Simulation summary

magnesium zirconium tin oxide (Mg2ZrSnO6) [No. 87] by PBEsol => calculated energy gap 2.16 eV
MgNiPCl [I-4m2] by PBE => V/N 17.9 A^3/atom
Zr2Sn2SSe7 [No. 8], (100) biaxial strain, ε_∥ = -4.5%, ε_⊥ = 0 by PBE+D3(BJ) => mean nearest-neighbour distance 2.632 angstrom, smallest first-neighbour distance of sulfur 2.490 angstrom, longest S–neighbour distance in the first coordination sphere 2.684 angstrom
clinoenstatite (magnesium metasilicate) [No. 14], -0.8% (010) biaxial strain by r2SCAN => unit-cell edge length a 9.300 angstrom, lattice constant b 8.864 angstrom, unit-cell parameter c 5.124 angstrom, density 3.244 g cm⁻³, mean nearest-neighbour distance 1.689 angstrom, smallest first-neighbour distance of oxygen 1.588 angstrom; vs measured: MgSiO3 (P21/c): a = 9.607, b = 8.815, c = 5.169 Å (299 K, X-ray powder diffraction, on the paper's own axes); unstrained MgSiO3 (clinoenstatite, P21/c): density 3.18 g/cm³ (293 K)
1T-HfS2 [P-3m1], +3% biaxial strain in the (0001) plane, other dimensions held by LDA => effective mass of electrons 0.68 m₀
Pb3CdSeTe3 [No. 47], -3.6% axial strain along [010] at fixed cross-section by PET-OMat-S (machine-learned potential) => elastic strain energy 13.57 meV/atom, uniaxial stress (tension positive) -4.043 GPa
lead silicide (Pb3Si7) [No. 119] by r2SCAN => ΔH_f 0.20 eV per atom
HgZnSTe [No. 160], external pressure of 4 GPa by Stillinger-Weber (force field) (remark: without LO-TO splitting) => maximum zone-center phonon frequency (no LO-TO splitting) 418 cm^-1
Hf4C3N [No. 221] by PBEsol => density 13.12 g cm⁻³, mean nearest-neighbour distance 2.295 angstrom, unit-cell edge length a 4.590 angstrom, ⟨d_NN⟩ (Hf site, 6-fold coordination) 2.295 angstrom
vanadium tin sulfide (VSnS4) [No. 10] by LDA => electronic DOS in a window of about ±0.2 eV centered on the Fermi energy 0.505 states/eV per atom, spin polarisation of the electronic states near the Fermi level 30.36 %, largest local spin magnetic moment μ_spin 0.553 μB
ferroelectric LiTaO3 [R3c] by PBE => effective mass of electrons 1.05 m₀
Sn4C3Ge [No. 215] by LDA => ΔH_f 0.86 eV per atom
PdB3P3 [No. 38] by PET-OMAD-S (machine-learned potential) => lowest ω_opt(Γ) (< 0 if imaginary) -38.74 cm^-1
barium iron niobate (Ba2FeNbO6) [No. 123] by revTPSS (remark: not the ground state) => net spin moment 0.43 Bohr magnetons per atom
hexagonal perovskite cesium magnesium chloride, +1.5% axial strain along [0001] at fixed cross-section by PBE => lowest ω_opt(Γ) (< 0 if imaginary) 25.54 cm^-1, mean high-frequency relative permittivity 2.603, n_∞ (orientational average) 1.613, double refraction (n_e − n_o) 0.018
scandium indium aluminum oxide (ScIn2AlO6) [No. 146], ε_[1-100] = +2%, uniaxial by PBEsol => elastic strain energy 3.120 meV/atom, uniaxial stress (tension positive) 4.599 GPa
scandium indium aluminum nitride (Sc2InAlN4) [No. 10], -0.5% (001) biaxial strain by LDA => V/N 10.6 A^3/atom
RuNi2AgAl4 [R-3m] by PBE => unit-cell edge length a 4.224 angstrom, unit-cell parameter c 21.04 angstrom, density 6.653 g cm⁻³, mean nearest-neighbour distance 2.528 angstrom, smallest first-neighbour distance of aluminum 2.501 angstrom, longest Al–neighbour distance in the first coordination sphere 3.122 angstrom
3R-tungsten disulfide [No. 160], external pressure of 1.5 GPa by GFN1-xTB (tight binding) => lowest ω_opt(Γ) (< 0 if imaginary) 313.1 cm^-1
tungsten molybdenum nitride (WMo7N8) [No. 156], +0.5% (0001) biaxial strain by r2SCAN => out-of-plane strain normal to (0001) -0.309 %
Pb2SiGe3 [No. 8], ε_[001] = +2.4%, uniaxial by PBEsol => V/N 27.9 A^3/atom
Ir-Ni-Cu-Al compound IrNiCu2Al4 [No. 47] by PET-OMat-S (machine-learned potential) => Hill-averaged shear modulus G_H 51.42 GPa, isotropic Young's modulus in the Voigt–Reuss–Hill (VRH) scheme 138.3 GPa
lithium cobalt manganese oxide (Li2CoMn3O8) [No. 166] by r2SCAN => net spin moment 0.57 Bohr magnetons per atom
Al2TeSe [No. 8] by optB88-vdW (remark: doubtful) => effective mass of electrons 0.42 m₀
ScInN2 [R-3m] by PBE => density 6.347 g cm⁻³, mean nearest-neighbour distance 2.288 angstrom
Nb-Mo compound NbMo2 [No. 164], +3.6% (0001) biaxial strain by PET-OMAD-S (machine-learned potential) => elastic strain energy 33.08 meV/atom, average of the two in-plane principal stresses (tension taken as positive) 9.603 GPa
YCuNi4 [Cmmm] by PBEsol => V/N 13.2 A^3/atom
strontium hafnium titanium oxide (Sr3HfTi2O9) [No. 123] by SevenNet-l3i5 (machine-learned potential) => lowest ω_opt(Γ) (< 0 if imaginary) -196.7 cm^-1
cadmium zinc sulfide (Cd2ZnS3) [No. 156] by HSE06 => calculated energy gap 2.25 eV
zirconium molybdenum indium telluride (Zr2Mo2InTe8) [No. 44], +0.5% (001) biaxial strain by PBE => unit-cell edge length a 7.854 angstrom, lattice constant b 8.391 angstrom, unit-cell parameter c 11.52 angstrom, density 6.607 g cm⁻³, mean nearest-neighbour distance 2.767 angstrom, smallest first-neighbour distance of molybdenum 2.698 angstrom
Fe-Cu compound FeCu3 [No. 123], +2.4% (001) biaxial strain by revPBE => net spin moment 0.00 Bohr magnetons per atom
Cu-In-Bi compound Cu6InBi [No. 25] by PBE => electronic DOS in a window of about ±0.2 eV centered on the Fermi energy 0.281 states/eV per atom